Calculated properties

Q: What does HSE06+D3 give for SiBr$_3$ (disilicon hexabromide) (space group R$\bar{3}$) (at 3 GPa)?
A: The calculated smallest direct gap is 5.278 eV.

Task: estimate the DFT (LDA) result for Bi2 Ge1 Sn1 Te5 (space group R3m) (+1.6% uniaxial strain along [1-100]).
Answer: calculated smallest direct gap 0.380 eV

Q: What does hybrid DFT (HSE06) give for Al3 B1 N2 P2 (space group P$\bar{4}$m2) (+2.4% biaxial strain in the (001) plane, other dimensions held)?
A: The calculated smallest direct gap is 1.325 eV, the energy relative to the unstrained cell is 16.07 meV/atom and the mean in-plane stress, positive in tension is 7.980 GPa.

Task: estimate the DFT (r2SCAN) result for Ca1 Se3 Sn1 (space group Pnma).
Answer: calculated smallest direct gap 0.545 eV

Task: estimate the hybrid DFT (HSE06) result for chalcopyrite magnesium silicon arsenide (space group I$\bar{4}$2d) (-1% biaxial strain in the (110) plane).
Answer: calculated smallest direct gap 1.771 eV
Measurements on unstrained MgSiAs2 (I-42d) find an optical gap of 1.83 eV (at an unstated temperature).

Q: What does DFT (LDA) give for α-anhydrous magnesium sulfate?
A: The calculated smallest direct gap is 5.977 eV.

Task: estimate the ωB97X result for Rb2PdF3Cl (space group Amm2) (+4.5% shear strain between [001] and [010]).
Answer: calculated smallest direct gap 9.018 eV

Task: estimate the hybrid DFT (HSE06) result for Cd1 Na1 Se2 Tl1 (space group C2/m) (on the lattice of NaTlCdTe2).
Answer: calculated smallest direct gap 1.680 eV

Task: estimate the evGW0@r2SCAN result for Ruddlesden-Popper dibarium stannate (space group I4/mmm) (+1.5% uniaxial strain along [100]).
Answer: calculated smallest direct gap 5.106 eV

Q: What does hybrid DFT (HSE06) give for Se2 Tl1 Y1 (space group R$\bar{3}$m)?
A: The calculated smallest direct gap is 2.600 eV.

Task: estimate the hybrid DFT (HSE06) result for ordered In$_{0.25}$Al$_{0.75}$Sb (space group P$\bar{4}$3m) (at 2 GPa).
Answer: calculated smallest direct gap 1.495 eV

Q: What does DFT (r2SCAN) give for ordered Mg$_{0.5}$Hg$_{0.25}$Zn$_{0.25}$Te (space group Pmm2) (on the lattice of Cd2HgZnTe4)?
A: The calculated smallest direct gap is 1.349 eV.

Q: What does HISS give for M-type lutetium orthotantalate?
A: The calculated smallest direct gap is 6.718 eV.

Q: What does DSH give for Cs1 La1 Te2 (space group R3m) (+2.4% uniaxial strain along [11-20], other dimensions held)?
A: The calculated smallest direct gap is 3.413 eV.

Task: estimate the M06 result for ordered Sc$_{0.25}$In$_{0.25}$Al$_{0.5}$N (space group P2/m) (-1% biaxial strain in the (001) plane).
Answer: calculated smallest direct gap 3.932 eV

Q: What does hybrid DFT (HSE06) give for Ga3NAs2 (space group I-4m2)?
A: The calculated smallest direct gap is 0.248 eV.